compound & symmetry & system & functional & remark & result & expt. \\
\hline
ordered Mg0.5Hg0.5S & P-4m2 & - & DFT (PBEsol) & without LO-TO splitting & top optical phonon 347 cm-1 & - \\
LiMg6InO8 & P4/mmm & - & LAK & - & calculated band gap 3.13 eV & - \\
Hf2ZrTiN4 & Cm & - & DFT-LDA & - & volume 10.8 Å³/atom & - \\
ordered Si0.5Ge0.5 & I-4m2 & P = 2 GPa & LDA+SOC & doubtful: it includes the strain energy of another functional's geometry & enthalpy relative to the wurtzite structure 151.9 meV/atom & - \\
ordered In0.5Ga0.5N & P3m1 & - & MACE-MPA-0 (machine-learned potential) & - & shear modulus (Hill average) 62.04 GPa; Young's modulus (Hill average) 158.2 GPa; elastic constant C11 191.8 GPa; elastic constant C12 70.99 GPa; elastic constant C13 65.05 GPa; elastic constant C33 278.9 GPa & - \\
ordered GaP0.25As0.75 & P3m1 & P = 1.5 GPa & PW91 & - & mean electron mass 0.04 m_e & GaP0.25As0.75 (alloy, F-43m): electron mass = 0.15 m_e (5.7e+18 carriers per cm³, 300 K, n-type, reflectivity and Faraday rotation) \\
RbPb2PBr2 & P-6m2 & - & DFT (PBE) & - & lattice constant a 4.301 Å; lattice constant c 12.55 Å; density 5.705 g/cm³; mean distance to the nearest neighbour 3.190 Å; shortest distance from Br to its first shell of neighbours 3.379 Å; longest distance from Br to its first shell of neighbours 3.384 Å & - \\
MoW3Te8 & Pm & - & PBE+D3(BJ) & - & shortest distance from Te to its first shell of neighbours 2.708 Å; longest distance from Te to its first shell of neighbours 2.819 Å & - \\
HfZrTaS6 & - & 2D sheet, in-plane εxx = εyy = +3% & DFT (PBE) & - & work function 5.18 eV & - \\
zinc blende ZnS & - & applied [110]–[001] shear of +1.5% & WC & - & lowest optical phonon at the zone centre (negative if imaginary) 287.1 cm⁻¹ & - \\
GeSi5 & Pm & applied [010]–[001] shear of +1.2% & MACE-MPA-0 (machine-learned potential) & - & energy relative to the unstrained cell 0.385 meV/atom; shear stress 0.492 GPa & - \\
In3Te2S & P-3m1 & - & SevenNet-l3i5 (machine-learned potential) & - & bulk modulus 43 GPa & - \\
LiInO2 & I41/amd & +2.4% biaxial strain in the (001) plane & DFT-LDA & - & calculated band gap 1.99 eV & unstrained LiInO2 (tetragonal, I41/amd): band gap = 4.0 eV (powder, UV-vis diffuse reflectance) \\
PtNiGeSi & Pmn21 & - & r²SCAN+rVV10 & - & calculated band gap 0.00 eV & - \\
BAlSb2 & R3m & biaxially strained by +1% in the (0001) plane, cell otherwise fixed & DFT (PBE) & - & mean distance to the nearest neighbour 2.417 Å; shortest distance from Al to its first shell of neighbours 2.599 Å; longest distance from Al to its first shell of neighbours 2.705 Å & - \\
Sc3InYN5 & I4mm & - & PET-OMAD-S (machine-learned potential) & without LO-TO splitting & top optical phonon 639 cm-1 & - \\
MnAg2Sn & Fm-3m & - & r²SCAN+rVV10 & - & net moment 1.08 μB/atom & - \\
Sc2Te3 & - & 2D sheet & r2SCAN meta-GGA & - & ionization energy 5.69 eV & - \\
Ag2Ti8CrO19 & C2/m & - & r2SCAN meta-GGA & - & net moment 0.07 μB/atom & - \\
YSc2Al2N5 & R3m & - & MACE-MPA-0+D3(BJ) (machine-learned potential) & - & elastic constant C44 135.8 GPa; Poisson's ratio (Hill average) 0.238; longitudinal speed of sound in a polycrystal 9.074 km/s; transverse speed of sound in a polycrystal 5.321 km/s; elastic Debye temperature 798.5 K & - \\
Ti2AgCu & P4mm & - & EAM (force field) & doubtful: it relaxed to a cell whose proportions differ from the given one's by over 8% & elastic constant C44 68.54 GPa; Poisson's ratio (Hill average) 0.366; longitudinal speed of sound in a polycrystal 4.469 km/s; transverse speed of sound in a polycrystal 2.052 km/s; elastic Debye temperature 270.9 K & - \\
fcc Ni & - & - & r2SCAN meta-GGA & - & density of states within about 0.2 eV of the Fermi level 1.260 states/eV per atom; mean Fermi velocity 3.486 10⁵ m/s; spin polarisation near the Fermi level -77.20 %; largest spin moment on one atom 0.829 μB & ordered moment = 0.6 μB (for Ni, reduced to saturation at 0 K) \\
Fe4Co3Pt & Cmmm & -2% [010] uniaxial strain & EAM (force field) & - & volume 11.4 Å³/atom & - \\
polar orthorhombic ZrO2 & - & - & DFT (PBE) & - & lattice constant a 5.325 Å; lattice constant b 5.099 Å; lattice constant c 5.129 Å; density 5.878 g/cm³; mean distance to the nearest neighbour 2.076 Å; shortest distance from Zr to its first shell of neighbours 2.045 Å & a = 5.26, b = 5.068, c = 5.077 Å (diffraction, on the paper's own axes); ZrO2 (phase not stated): density = 6.1 g/cm³ (ceramic, hot isostatically pressed) \\
ordered Ge1.5Si1.5N4 & C2 & biaxially strained by +2% in the (010) plane, cell otherwise fixed & DFT (PBEsol) & - & calculated smallest direct gap 2.619 eV & - \\
B3 AlP & - & at the lattice parameters of GaP & GW (G0W0@PBE) & - & calculated smallest direct gap 4.296 eV & unstrained AlP (zincblende, F-43m): smallest direct gap = 3.62 eV (300 K, excitonic gap, photoluminescence) \\
YS & Fm-3m & on the lattice of LaS & DFT (PBEsol) & - & elastic constant C44 17.77 GPa; Poisson's ratio (Hill average) 0.235; longitudinal speed of sound in a polycrystal 4.234 km/s; transverse speed of sound in a polycrystal 2.492 km/s; elastic Debye temperature 283.1 K & unstrained YS (Fm-3m): C44 = 30 GPa, Poisson's ratio = 0.284 (single crystal, isotropic average of ultrasonic single-crystal elastic constants), transverse speed of sound = 3.181 km/s (single crystal, isotropic average of ultrasonic single-crystal elastic constants), Debye temperature = 370 K (from elastic constants, calculated from measured sound velocities, sound velocity); unstrained YS (NaCl type, Fm-3m): longitudinal speed of sound = 5.794 km/s (polycrystal) \\
ordered PbSe0.5Te0.5 & Pmn2_1 & - & r2SCAN meta-GGA & doubtful & hole mass (harmonic mean over directions) 0.141 m_e & - \\
MgSnO3 & R3m & - & rigid-ion Morse (force field) & - & volume 13.2 Å³/atom & - \\
Pb2ZrTiO6 & Amm2 & - & DFT (PBEsol) & - & energy of formation -2.44 eV/atom & - \\
BiRuO3 & R3c & biaxially strained by +2% in the (11-20) plane, cell otherwise fixed & DFT (PBEsol) & - & density of states within about 0.2 eV of the Fermi level 0.688 states/eV per atom; energy relative to the unstrained cell 9.957 meV/atom; mean in-plane stress, positive in tension 6.620 GPa & - \\
BaMnSb2 & I4/mmm & +3% equibiaxial strain in (001) & r2SCAN meta-GGA & - & net moment 0.00 μB/atom & - \\